ordered W0.75Mo0.25Te2 [Pm], iodine replacing tellurium (site 8 of 8), 1/16 substitution by PBE+D3(BJ) → lattice constant a 6.261 Å, lattice constant b 3.494 Å, lattice constant c 13.73 Å, mean distance from the doped site to its 3 nearest neighbours 2.848 Å, change in volume per atom 1.399 %
lanthanum ruthenium silicide (LaRu2Si2) [I4/mmm] by PBE → lattice constant a 4.240 Å, lattice constant c 9.979 Å [experiment: a = 4.22, c = 9.951 Å (diffraction)]
Ir4SiGe3 [R3] by PBEsol → lattice constant a 6.871 Å, lattice constant c 8.270 Å
ordered Hf0.5Zr0.5SiO4 [I-4m2] by PBEsol → lattice constant a 6.589 Å, lattice constant c 5.973 Å
Ag-Zn-Sn compound Ag3Zn3Sn2 [Pm], aluminum replacing zinc (site 1 of 3), (010) biaxial strain ε∥ = -0.5% (ordered-cell indexing), 16.7% Al by PBEsol → lattice constant a 5.566 Å, lattice constant b 4.355 Å, lattice constant c 6.093 Å, mean distance from the doped site to its 10 nearest neighbours 2.849 Å, change in volume per atom 0.913 %
ordered Sc0.75In0.25N [R-3m], oxygen replacing nitrogen (next to 3 In and 3 Sc), 1/16 substitution by PBEsol → lattice constant a 3.195 Å, lattice constant c 31.13 Å, mean distance from the doped site to its 6 nearest neighbours 2.311 Å, change in volume per atom -0.144 %
InB2PAs2 [P3m1], Zn substituting for B (next to 4 As), 1 in 8 by r²SCAN → lattice constant a 3.659 Å, lattice constant c 9.283 Å, mean distance from the doped site to its 4 nearest neighbours 2.340 Å, change in volume per atom 3.379 %
lead tin selenide (Pb2SnSe3) [P-3m1], tellurium replacing selenium (next to 6 Pb), 1/12 substitution by r²SCAN → lattice constant a 4.353 Å, lattice constant c 10.69 Å, mean distance from the doped site to its 6 nearest neighbours 3.181 Å, change in volume per atom 1.492 %